Compound & Symmetry & Case & Theory & Calculated band gap [eV] & experimental value \\
\hline
W2ZnMgO8 & P2, no. 3 & - & PBE+U & 3.12 & - \\
potassium niobate & P4mm, no. 99 & - & DFT (PBE) & 1.57 & - \\
boron nitride & F-43m, no. 216 & under an applied pressure of 4.5 GPa & HSE06 hybrid DFT & 5.80 & BN (zincblende, F-43m) at ambient pressure: band gap = 6.4 eV (300 K) \\
2H-silicon & - & +4.5% biaxial strain in (0001), no Poisson relaxation & HSE06 hybrid DFT & 1.00 & unstrained Si (4-layer polytype, P63/mmc): band gap = 1.2 eV (optical transmission) \\
zinc-blende ZnO & - & - & r2SCAN meta-GGA & 1.12 & band gap = 3.27 eV (zinc blende) \\
Zr2HfSr3O9 & P4/mmm, no. 123 & uniaxial [001] strain of +1% & HSE06@PBE & 5.24 & - \\
NbTaLiNaO6 & R3, no. 146 & - & HSE06@PBE & 5.11 & - \\
MnCdSeTe & R3m, no. 160 & FM & r2SCAN meta-GGA & 0.87 & - \\